Calculated properties

r2SCAN meta-GGA gives Na6AuAgO4 in Cmmm a calculated band gap of 2.1 eV.

DFT (PBE) predicts that Al4PN3 in P-43m (remark: doubtful: it includes the strain energy of another functional's geometry) has an energy of formation of -0.9 eV/atom.

DFT (PBEsol) predicts that Co2GeSi (100) in P2_1 (thickness t = 13.6 Å) has a work function of 4.6 eV.

DFT (PBEsol) gives a neutral phosphorus-on-indium antisite (site 2 of 3) in In3Ga3PAs5 in R3 (24-site supercell) a mean outward shift of the defect site's first shell of neighbours of -0.098 Å and a largest shift of a host atom of 0.146 Å.

r²SCAN+D3(BJ)-ATM gives B-phase vanadium(IV) oxide (001) (thickness t = 18.5 Å) a net moment of 0.3 μB/atom.

MACE-MPA-0 (machine-learned potential) gives a neutral platinum-on-cobalt antisite (next to 8 Al, 1 Co and 1 Rh) in RhPtCo3Al10 in Pm (30-atom supercell, elemental reference states) a defect formation energy of -0.7 eV.

DFT (PBE) gives c-boron nitride (110) (thickness t = 11.5 Å) a surface energy of 2.8 J/m2.

DFT (PBEsol) predicts that Ba2Pb2Hf2ZrTiO12 in Fmmm has a volume of 14 Å³/atom.

rev-vdW-DF2 predicts that a sheet of Sb2OS2 in C2/m (2 layers) has a calculated smallest direct gap of 1.535 eV.

AM05 gives Zr3TiGaAl3 in Pm a density of states within about 0.4 eV of the Fermi level of 0.757 states/eV per atom.

MACE-MPA-0 (machine-learned potential) predicts that BiGaTe3 in C2/m has an elastic Debye temperature of 126.1 K.

DFT (PBEsol) gives indium monoiodide (010) in Cmcm (thickness t = 12.5 Å) an electron affinity of 3.3 eV.

PET-OMAD-S (machine-learned potential) predicts that Nb2S5 (010) in Pmmn (thickness t = 7.5 Å) has a surface energy of 0.6 J/m2.

HSE06@PBE gives alpha-cristobalite silicon(IV) oxide (001) (thickness t = 5.2 Å) a calculated smallest direct gap of 5.170 eV. As measured, bulk SiO2 (P42/mnm) has an optical gap of 8.75 eV (single crystal, 290 K, optical absorption threshold).

PW91 predicts that AgAuSSe (11-20) in R3m (thickness t = 8.0 Å) has a density of states within about 0.2 eV of the Fermi level of 0.514 states/eV per atom.

DFT-LDA gives a selenium-on-chlorine substitution in CsCl-type muriate of potash (1 of 16 replaced) (remark: doubtful: differences from other cells or methods may come from unequal k-meshes, smearings or other settings) a largest spin moment on one atom of 0.845 μB.

DFT (PBEsol) gives the (110) surface of Heusler TaRu2Al in Fm-3m (6.5 Å film) a density of states within about 0.2 eV of the Fermi level of 0.765 states/eV per atom.

DFT (PBEsol) predicts that a neutral Mn vacancy in Mn2IrPd in C2/m (32-atom cell, from the pure elements) has a defect formation energy of 1.5 eV.

DFT (PBEsol) predicts that the (100) surface of NbMo in Cmmm (4.8 Å film) has a density of states within about 0.2 eV of the Fermi level of 1.404 states/eV per atom.

DFT (PBEsol) predicts that Ti4Al2CN (10-10) in P-3m1 (thickness t = 10.5 Å) (remark: doubtful: it includes the strain energy of another functional's geometry) has a surface energy of 3.0 J/m2.

rSCAN gives a thin film exposing the (001) face of burnt lime (~14 Å thick, outermost Ca replaced by Mg) an electron affinity of 2.4 eV.

DFT-LDA predicts that a sheet of SnGeSe4 in P2/m (1 layer) has an ionization energy of 5.9 eV.

HSE06@PBE gives a neutral Cd-on-Se antisite (site 4 of 4) in Cd3ZnSe4 in P3m1 (32-atom cell) a calculated widest gap near the Fermi level of 1.429 eV and a calculated gap between filled and empty levels of 0.000 eV.

DFT (PBEsol) predicts that a neutral Ga vacancy in Cu2GaInO4 in P-3m1 (32-atom cell, from the pure elements) has a defect formation energy of 6.4 eV.